Computed values

With PBE, we obtain for the (001) surface of WNi4 (I4/m) (7.1 Å film) a density of states within about 0.2 eV of the Fermi level of 0.964 states/eV per atom.
With r²SCAN, we obtain for ordered WGe0.5Si1.5 (P4mm, #99) a density of states within about 0.2 eV of the Fermi level of 0.092 states/eV per atom.
Calculations on a thin (110)-oriented layer of Rh (about 8 Å thick, with Fe for the outermost Rh) with PBEsol yield a density of states within about 0.2 eV of the Fermi level of 1.285 states/eV per atom, a spin polarisation near the Fermi level of -11.51 % and a largest spin moment on one atom of 2.978 μB.
With PBEsol, we obtain for the intermetallic Li2PdIn(110) surface (F-43m, #216) (8.9 Å film) a density of states within about 0.2 eV of the Fermi level of 0.481 states/eV per atom.
With r²SCAN, we obtain for NiIn2 (I4/mcm) (remark: doubtful) a density of states within about 0.2 eV of the Fermi level of 0.439 states/eV per atom.
With PBEsol, we obtain for the (100) surface of MgSc2Ga2 (P4/mbm) (10.8 Å film) a density of states within about 0.2 eV of the Fermi level of 0.924 states/eV per atom.
With PBE, we obtain for the intermetallic NbFeZn2(110) surface (P4/mmm, #123) (3.9 Å film) a density of states within about 0.2 eV of the Fermi level of 0.541 states/eV per atom, a spin polarisation near the Fermi level of 26.00 % and a largest spin moment on one atom of 2.413 μB.
Calculations on the (010) facet of manganese cobalt phosphide MnCoP (Pnma, #62) (3.4 Å film) with PBE yield a density of states within about 0.2 eV of the Fermi level of 0.908 states/eV per atom, a spin polarisation near the Fermi level of -16.41 % and a largest spin moment on one atom of 3.052 μB.
Calculations on the GeSb2Te4(10-11) surface (R-3m, #166) (7.3 Å film) with PBEsol yield a density of states within about 0.2 eV of the Fermi level of 0.658 states/eV per atom.
Calculations on a freestanding sheet of tantalum tin telluride TaSnTe4 (P2/m, #10) (1 layer) with rVV10 (remark: doubtful) yield a density of states within about 0.2 eV of the Fermi level of 0.344 states/eV per atom.
With PBEsol, we obtain for the (100) facet of palladium nickel germanide PdNiGe (P4/nmm, #129) (5.4 Å film) a density of states within about 0.2 eV of the Fermi level of 0.509 states/eV per atom.
Calculations on TiVSe2Te2 (Pm, #6) with PBE+D3(BJ) yield a density of states within about 0.2 eV of the Fermi level of 0.552 states/eV per atom, a spin polarisation near the Fermi level of 40.87 % and a largest spin moment on one atom of 1.205 μB.
Calculations on a sheet of TaAsCl (R3m) (3 layers) with PBE+D3(BJ) yield a density of states within about 0.2 eV of the Fermi level of 0.502 states/eV per atom.
With r2SCAN+D4, we obtain for the (11-20) surface of AlCu (P-6m2) (8.3 Å film) a density of states within about 0.2 eV of the Fermi level of 0.343 states/eV per atom.
With PBEsol, we obtain for the (100) surface of TaWMo (Fmm2) (4.8 Å film) a density of states within about 0.2 eV of the Fermi level of 1.408 states/eV per atom.
Calculations on Heusler Ru2FeSn with PBEsol yield a density of states within about 0.2 eV of the Fermi level of 0.654 states/eV per atom, a mean Fermi velocity of 3.414 10⁵ m/s, a spin polarisation near the Fermi level of 56.62 % and a largest spin moment on one atom of 3.066 μB. Experiment gives it an ordered moment of 3.16 μB (for Fe, 15 K, neutron powder diffraction).
With PBE, we obtain for fcc Ru a density of states within about 0.2 eV of the Fermi level of 1.055 states/eV per atom and a mean Fermi velocity of 6.971 10⁵ m/s.
Calculations on the titanium molybdenum silicide TiMoSi2 (Pmn2_1, #31) with PBEsol yield a density of states within about 0.2 eV of the Fermi level of 0.490 states/eV per atom.
Calculations on the zinc tin nitride ZnSnN2 (P-6m2, #187) with LDA (remark: doubtful) yield a density of states within about 0.2 eV of the Fermi level of 0.107 states/eV per atom.
Calculations on the intermetallic Cu6Zn(11-20) surface (R-3m, #166) (3.8 Å film) with WC yield a density of states within about 0.2 eV of the Fermi level of 0.333 states/eV per atom.
Calculations on intermetallic VPtNi (Pmmm, #47) with PBE yield a density of states within about 0.2 eV of the Fermi level of 0.795 states/eV per atom.
Calculations on TaNbN2 (Pmm2) with BLYP yield a density of states within about 0.2 eV of the Fermi level of 0.089 states/eV per atom.
With optB88-vdW, we obtain for the intermetallic W5Mo2(001) surface (C2/m, #12) (10.5 Å film) a density of states within about 0.2 eV of the Fermi level of 0.817 states/eV per atom.
Calculations on the (10-11) surface of SrAl2Si2 (P-3m1) (9.7 Å film) with r²SCAN yield a density of states within about 0.2 eV of the Fermi level of 0.036 states/eV per atom.
Calculations on the (10-10) surface of NiAs-type SnCu (P63/mmc) (10.7 Å film) with LDA yield a density of states within about 0.2 eV of the Fermi level of 0.484 states/eV per atom.
With PBE+D3(BJ), we obtain for a freestanding sheet of Ca2CuO2Br2 (I4/mmm, #139) (2 layers) a density of states within about 0.2 eV of the Fermi level of 0.121 states/eV per atom.
Calculations on the (010) facet of iron nickel boride FeNiB2 (P2_1/m, #11) (10.6 Å film) with r²SCAN (remark: doubtful) yield a density of states within about 0.2 eV of the Fermi level of 0.376 states/eV per atom.
With LDA (VWN), we obtain for orthorhombic Ni3Sb a density of states within about 0.2 eV of the Fermi level of 0.780 states/eV per atom.
With r²SCAN, we obtain for the ordered MnSi0.5Ge0.5(001) surface (P2_1, #4) (9.2 Å film) a density of states within about 0.2 eV of the Fermi level of 0.448 states/eV per atom, a spin polarisation near the Fermi level of -20.38 % and a largest spin moment on one atom of 3.329 μB.
With PBE, we obtain for the fcc Cu(111) surface (22.7 Å film) a density of states within about 0.2 eV of the Fermi level of 0.314 states/eV per atom.
With r²SCAN, we obtain for the intermetallic PtCu2(010) surface (P2_1/m, #11) (5.4 Å film) a density of states within about 0.2 eV of the Fermi level of 0.419 states/eV per atom.
Calculations on the intermetallic TaV(100) surface (Cmmm, #65) (9.6 Å film) with PBE yield a density of states within about 0.2 eV of the Fermi level of 1.107 states/eV per atom.